| Formula | Symmetry | Case | Functional | Remark | Highest zone-center phonon frequency [cm⁻¹] | measured |
|---|---|---|---|---|---|---|
| rock-salt AgCl | Fm-3m | - | DFT-PBEsol | without LO-TO splitting | 121 | highest zone-centre phonon 105 cm⁻¹ (290 K, far-infrared reflection) |
| Cd3Se2Te | Cmc21 | -1.2% uniaxial strain along [100] | DFT-r2SCAN | without LO-TO splitting | 185 | - |
| tetragonal magnesium titanium osmium carbide (MgTiOs2C4) | P4mm | - | PET-OMat-S (machine-learned potential) | without LO-TO splitting | 1215 | - |
| RbMg2AsS | I-4m2 | on the lattice of RbCd2AsS | DFT-PBE | without LO-TO splitting | 334 | - |
| rhombohedral MnSiO3 (manganese metasilicate) | R-3 | - | SevenNet-0 (machine-learned potential) | without LO-TO splitting | 760 | - |
| orthorhombic ZnGeN2 (zinc germanium nitride) | Pna21 | using the ZnSiN2 cell parameters | DFT-PBEsol | without LO-TO splitting | 852 | unstrained ZnGeN2 (Pna21): highest zone-centre phonon 785.9 cm⁻¹ (single crystal, polarized micro-Raman) |
| monoclinic PbGe3SeSTe2 | Pm | - | PET-OMat-S (machine-learned potential) | without LO-TO splitting | 249 | - |
| MoO3-II | P21/m | +0.8% uniaxial strain along [010] | rVV10 | without LO-TO splitting | 993 | unstrained MoO3 (Pnma): highest zone-centre phonon 996 cm⁻¹ (298 K, b_u Mo-O1 stretch, infrared spectroscopy) |